DFT results

HSE06 gives Ba7ScHf6O20(OH) in P1, no. 1 a theoretical Eg of 5.13 eV.
r²SCAN predicts that Ni5P4 in P3m1, no. 156 has a theoretical Eg of 0.00 eV.
r²SCAN predicts that YZrIrO6 in P321 has a theoretical Eg of 0.20 eV.
r²SCAN predicts that LaTiVO6 in Cm, no. 8 has a theoretical Eg of 2.28 eV.
r²SCAN gives AlBrF4 in P21/c, no. 14 a theoretical Eg of 2.80 eV.
r²SCAN predicts that TiCu3Si3 in Amm2, no. 38 has a theoretical Eg of 0.00 eV.
r²SCAN predicts that FeAl2Si2 in C2/m has a theoretical Eg of 0.00 eV.
r2SCAN+rVV10 predicts that LaTiAs2 in P21/m, no. 11 has a theoretical Eg of 0.00 eV.
HSE06 gives AlAsF6 in R-3, no. 148 a theoretical Eg of 6.48 eV.
G0W0 with spin-orbit coupling predicts that BiAlO3 in P-1, no. 2 has a theoretical Eg of 4.11 eV.
HSE06 predicts that BiCuSe2 in P3m1, no. 156 has a theoretical Eg of 0.80 eV.
HSE06 gives KLaRuH6 in F-43m a theoretical Eg of 3.42 eV.
r2SCANh gives delafossite CuScO2 in R-3m a theoretical Eg of 3.28 eV. In the lab, CuScO2 (R-3m) shows an optical gap of 3.88 eV (3-layer polytype, powder, UV-vis absorption spectra).
r²SCAN gives GeRuO4 in P21212, no. 18 a theoretical Eg of 0.19 eV.
DD-r2SCANH with spin-orbit coupling predicts that In4Hf3O12 in R3, no. 146 has a theoretical Eg of 5.13 eV.
r²SCAN predicts that PtSi2O6 in P-3, no. 147 has a theoretical Eg of 2.26 eV.